Computed values

1. BiScSb2Te6 [No. 6]: PET-OMAD-S+D3(BJ) (machine-learned potential) (remark: without LO-TO splitting) highest phonon wavenumber at q = 0 (without LO–TO splitting) 226 1/cm
2. SrAl4 [I4/mmm]: WC N(E) within ~0.4 eV of EF 0.300 states/eV per atom
3. (11-20) Y2Ca2CAs2 surface [No. 187], 6.2 Å film: DFT-PBEsol vacuum work function 3.55 eV
4. zinc-blende CdSe [F-43m]: DFT-PBE V/N 29.6 Å³ per atom; vs lab value: CdSe (P63mc): volume = 28.05 Å³/atom (diffraction)
5. (001) Pt surface, 3.9 Å film: DFT (LDA) mean distance to the closest neighbouring atom 2.680 Å, distance between the top and bottom atomic planes of the slab 1.845 Å, smallest interatomic separation 2.680 Å
6. wolframite-type ScNbO4 [P2/c], (001) surface, 5.1 Å film: DFT-PBE calculated band gap Eg 2.86 eV; vs lab value: bulk ScNbO4 (monoclinic wolframite-type, P2/c): band gap = 4.8 eV (powder, UV-vis diffuse reflectance)
7. SnAu2La2As [No. 187]: DFT-PBEsol calculated band gap Eg 0.00 eV
8. orthorhombic BaF2 [Pnma]: DFT-PBEsol enthalpy of formation -3.88 eV per atom; vs lab value: BaF2 (Fm-3m): formation enthalpy = -286.9 kcal/mol, or -4.147 eV/atom (single crystal, 298 K)
9. PdTiGe [No. 189]: DFT-PBE V/N 15.9 Å³ per atom; vs lab value: volume = 15.52 Å³/atom (293 K, diffraction)
10. Na2CO3 [No. 2], neutral vacancy on the C sublattice, 36-atom cell, from the pure elements: DFT-PBE (remark: doubtful) defect formation energy 6.34 eV
11. Y3InAs2Br6 [Fmmm]: WC N(E) within ~0.4 eV of EF 0.434 states/eV per atom
12. W2SSe3 [No. 156], neutral vacancy on the S sublattice, 24-atom cell, from the pure elements: SevenNet-0+D3(BJ) (machine-learned potential) defect formation energy 3.60 eV
13. ZrTa4C5 [Immm], (010) surface, 4.5 Å film: DFT-PBE mean distance to the closest neighbouring atom 2.170 Å, distance between the top and bottom atomic planes of the slab 2.559 Å, smallest interatomic separation 2.138 Å
14. Al3In5Ga2As10 [Pm]: DFT-r2SCAN enthalpy of formation -0.45 eV per atom
15. EuSe [No. 225]: DFT-PBEsol net magnetic moment μ 3.47 μ_B/atom; vs lab value: saturation moment per atom = 3.35 μB (NaCl type, 0 K, ferromagnetic state in applied field)
16. WMoSe4 [C2/m]: DFT (LDA) calculated band gap Eg 0.92 eV; vs lab value: Mo0.5W0.5Se2 (monolayer, P63/mmc): optical gap = 1.57 eV (monolayer, 300 K, photoluminescence)
17. MgZn3O4 [R3m], (11-20) surface, 8.1 Å film: DFT-PBEsol valence band maximum below the vacuum level 5.72 eV
18. Al2CuCo, slab cut parallel to the (110) plane, about 10 Å thick, with In for the outermost Al: DFT-r2SCAN vacuum work function 4.26 eV
19. Al2InN3 [No. 36]: MACE-MPA-0 (machine-learned potential) Debye temperature from elastic wave velocities 604.0 K
20. (111) L12-ordered PtFe3 surface, 8.5 Å film: DFT-PBEsol N(E) within ~0.2 eV of EF 1.214 states/eV per atom, spin polarization near the Fermi level -59.40 %, largest atomic spin magnetic moment 2.779 μ_B
21. (11-20) HCdOCl surface [No. 186], 5.5 Å film: r²SCAN+rVV10 valence band maximum below the vacuum level 7.62 eV
22. shcherbinaite (V2O5), (010)-oriented surface, 5.8 Å film: DFT (LDA) (remark: doubtful: it includes the strain energy of another functional's geometry) surface energy σ 0.99 J m-2
23. GeBi2Te4, neutral Te vacancy (next to 3 Bi) in a sheet, 28-atom cell: DFT-PBEsol (remark: doubtful) valence band maximum below the vacuum level 5.16 eV
24. SnRbCsI6 [No. 216], Te substituting for I, 16.7% Te: PBE+D3 (remark: doubtful: the moment doesn't fit the electron count, so bands are partly filled on this k-mesh) calculated widest gap in the density of states around EF 1.853 eV, calculated E_LUMO − E_HOMO 0.000 eV
25. 1T-PtSe2, Cl substituting for Se, 1 in 18: r²SCAN+rVV10 N(E) within ~0.4 eV of EF 0.270 states/eV per atom
26. (100) AlGaN2 surface [No. 31], 9.5 Å film: DFT-PBE conduction band minimum below the vacuum level 3.54 eV
27. purple plague (Al2Au) [No. 225], (111)-oriented surface, 3.5 Å film: DFT (LDA) calculated band gap Eg 0.00 eV; vs lab value: bulk Al2Au (Fm-3m): band gap = 0 eV (a metal, no gap)
28. KScO2 [R-3m], (11-20) surface, 8.0 Å film: DFT (LDA) conduction band minimum below the vacuum level 1.38 eV
29. Sb3O7F [No. 65]: SevenNet-0 (machine-learned potential) V/N 12.4 Å³ per atom
30. MnGe [P213], (001) surface, 4.8 Å film: DFT (LDA) net magnetic moment μ 1.27 μ_B/atom
31. Mo2S2SeTe [P3m1]: vdW-DF-C09 calculated widest gap in the density of states around EF 0.260 eV, calculated E_LUMO − E_HOMO 0.260 eV
32. InGaSb2 [Pmn21]: PBEsol+D3(BJ) (remark: doubtful: it includes the strain energy of another functional's geometry) enthalpy of formation 0.02 eV per atom